TaMoSe4 [Pmma] by r2SCAN+D3(BJ) -> computed E_gap 0.00 eV
(110)-oriented tetragonal Ca5RhPd4 surface [P4/mmm, No. 123], thickness t = 9.9 Å by DFT (r2SCAN) -> density of states within about 0.2 eV of the Fermi energy 0.372 states/eV per atom
epsilon-InSe, point defect Cd_In (site 2 of 2), 1 in every 16 substituted by HSE06+D3(BJ) -> computed maximum bandgap in the neighbourhood of the Fermi energy 0.752 eV, computed ε(lowest unoccupied) − ε(highest occupied) 0.000 eV; vs lab value: undoped InSe (P-6m2): band gap = 1.31 eV (4 K, near-band-edge photoluminescence peak)
tetragonal U2Co2In [P4/mbm, No. 127], point defect La_U, 1 in every 12 substituted by DFT (r2SCAN) -> substitutional energy -0.46 eV
(11-20)-oriented rhombohedral ordered In0.2Ga0.8P surface [R3m, No. 160], thickness t = 7.8 Å by DFT-LDA -> ionization energy 5.50 eV
Zr2Co3Si4 [Cmce] by DFT (PBEsol) -> computed E_gap 0.00 eV
(110)-oriented monoclinic MgPb4Se5 surface [C2/m, No. 12], thickness t = 12.0 Å by hybrid DFT (HSE06) -> surface energy 0.34 J m-2
orthorhombic Nb12InSb3 [Pmmm, No. 47], point defect V_Nb^{×} (site 3 of 5), 32 atoms per supercell by DFT (r2SCAN) -> mean outward relaxation of the nearest neighbours around the defect 0.010 Å, maximum host-atom displacement 0.079 Å